DFT results

In experiments on ScPO4 (I41/amd), the optical gap is 7.0 eV (single crystal, excitonic). According to GGA-PBE, pretulite (scandium(III) phosphate) has a calculated energy gap of 4.5 eV.
According to SevenNet-0 (machine-learned potential), Mo_Ti (site 1 of 2) in CHfN₂Ti₂ (Imm2, no. 44) (1 in 10) has a substitutional energy of 2.6 eV.
According to GGA-PBE, the GdLi (110) surface (Pm3̄m, no. 221) (5.2 Å film) (remark: doubtful) has a D(E) averaged from about 0.2 eV below to about 0.2 eV above EF of 1.739 states/eV per atom and a spin polarization ratio near the Fermi energy of -27.45 %.
When bulk MgO (rock-salt, Fm-3m) is measured, the band gap is 7.8 eV (approximate). At the DFT-LDA level, the wurtzite magnesium monoxide (101̄0) surface (14.3 Å film) shows a calculated lowest direct bandgap of 3.058 eV.
At the r²SCAN level, the (001) surface of WGe₂ (tungsten digermanide) (I4/mmm, no. 139) (16.4 Å film) shows a vacuum work function of 4.6 eV.
At the PBE+D3(BJ) level, a 2D sheet of Bi₂S₃Sb₂Te₃ (Cm, no. 8) (2 layers) shows an energy of cleavage of 0.4 J m⁻².
Experiment gives unstrained BP (sphalerite) a band gap of 2.1 eV (298 K, approximate). According to GGA-PBEsol, BP (boron monophosphide) (Imm2, no. 44) (under -1.2% of biaxial strain in the (110) plane) has a calculated largest energy gap near the Fermi level of 0.970 eV and a calculated highest occupied to lowest unoccupied eigenvalue gap of 0.970 eV.
According to PET-OMat-S+D3(BJ) (machine-learned potential), AlInS₄Sr (Ama2, no. 40) has an isotropic shear modulus μ (Hill approximation) of 22.91 GPa, an aggregate Young's modulus Y (VRH) of 57.32 GPa, a highest Γ-point phonon frequency of the simulation cell of 463.3 1/cm, an enthalpy of mixing ΔH_mix from the Cccm end members SrIn₂S₄ and SrAl₂S₄ of 6.766 meV per atom, a Poisson's ratio νH in the Hill approximation of 0.251 and a polycrystalline P-wave velocity of 4.421 km s⁻¹.
At the GGA-PBE level, As₂PPd₄SbSr₂ (P4mm, no. 99) shows a D(E) averaged from about 0.4 eV below to about 0.4 eV above EF of 0.451 states/eV per atom.
Experiment gives InS (Pnnm) a volume of 23.29 Å³/atom (diffraction). According to PBE+D3(BJ), InS (indium(II) sulfide) (P6₃/mmc, no. 194) has a mean atomic volume of 26 Å³ per atom.
At the DFT-LDA level, the anticotunnite sodium monosulfide (010) surface (4.3 Å film) shows a VBM depth below vacuum of 3.4 eV.
At the rev-vdW-DF2 level, Au_Ge in GeSb₂Te₄ (GST-124) (R3m, no. 160) (1 in 4) shows a calculated largest energy gap near the Fermi level of 0.230 eV and a calculated highest occupied to lowest unoccupied eigenvalue gap of 0.000 eV.
At the PBE+SOC level, the B2 RuTi (110) surface (Pm3̄m, no. 221) (6.5 Å film) shows a D(E) averaged from about 0.2 eV below to about 0.2 eV above EF of 0.761 states/eV per atom.
At the WC level, the orthorhombic nickel monogermanide (010) surface (3.4 Å film) shows a vacuum work function of 4.7 eV.
At the GGA-PBE level, Cu₁₂GeSiSn₂ (Fmm2, no. 42) shows a D(E) averaged from about 0.4 eV below to about 0.4 eV above EF of 0.260 states/eV per atom and an enthalpy of mixing ΔH_mix from the Pmm2 end members Cu₆SnGe and Cu₆SnSi of 0.349 meV per atom.
At the GGA-PBE level, MgSe₂Zn (R3m, no. 160) shows a calculated energy gap of 1.6 eV.
At the GGA-PBE level, a 2D sheet of S₄SnTi (remark: doubtful: the gap is so narrow that the bands may be crossed or inverted) shows a calculated energy gap of 0.1 eV.
According to DFT-LDA, a neutral Ta-on-Mo antisite in TaMoN2 (P-3m1) (36-atom cell) has a D(E) averaged from about 0.4 eV below to about 0.4 eV above EF of 0.350 states/eV per atom.
According to PBE+D3(BJ), a 2D sheet of BiSbSeTe₂ (C2/m, no. 12) (1 layer) has an electron affinity χ of 4.4 eV.
According to GGA-PBE, Hg_Al (site 1 of 4) in Al₅Nb₃ (Pmmm, no. 47) (1 in 20) (remark: doubtful: it includes the strain energy of another functional's geometry) has a substitutional energy of 1.1 eV.
In experiments on GaN (P63mc), the formation enthalpy is -160 kJ/mol. According to MACE-MPA-0 (machine-learned potential), cubic gallium mononitride has a formation enthalpy of -0.5 eV per atom.
According to GGA-PBEsol, GdFeO3-type barium zirconium trisulfide has a mean atomic volume of 24 Å³ per atom.
According to r²SCAN, neutral V_Ge in CoGeMgO₄ (Imma, no. 74) (28-atom cell) has a M_tot per cell of 0.000 μB and a largest single-site spin moment (m_max) of 2.760 μB.
At the GGA-PBE level, P_C in diamond (carbon) (1 in 54) shows an a-axis lattice constant of 3.602 Å, an average nearest-neighbor distance at the 4-coordinate dopant site of 1.707 Å and a relative change in volume per atom of 2.881 %.
At the SevenNet-l3i5 (machine-learned potential) level, the (100) surface of BaSrTiO4 (I4mm) (7.9 Å film) shows a specific surface energy of 0.8 J m⁻².
According to GGA-PBEsol, neutral Bᵢ in In₃MgPt₂ (R3m, no. 160) (24-atom cell, from the pure elements) (remark: doubtful: it includes the strain energy of another functional's geometry) has a ΔEf of 2.1 eV.
According to r²SCAN, neutral Cᵢ in Pd (palladium) (27-atom cell, from the pure elements) has a ΔEf of 0.3 eV.
At the PET-OMat-S (machine-learned potential) level, Br₂CsK (R3̄m, no. 166) shows a formation enthalpy of -1.9 eV per atom.
At the GGA-PBEsol level, W substituting for Ta (site 1 of 2) in LuScTa2O8 (P2) (1 in 4) shows a calculated largest energy gap near the Fermi level of 3.233 eV and a calculated highest occupied to lowest unoccupied eigenvalue gap of 0.081 eV.
According to LDA+U, BaMoO₈PbW (I4̄, no. 82) has a mean atomic volume of 15 Å³ per atom.
According to GGA-PBE, the (001) surface of Ti2C (Fd-3m) (6.5 Å film) has a vacuum work function of 3.8 eV.
At the PBE+D3(BJ) level, a 2D sheet of Ga₂SeTe (P3m1, no. 156) (1 layer) shows an electron effective mass of 0.16 m₀.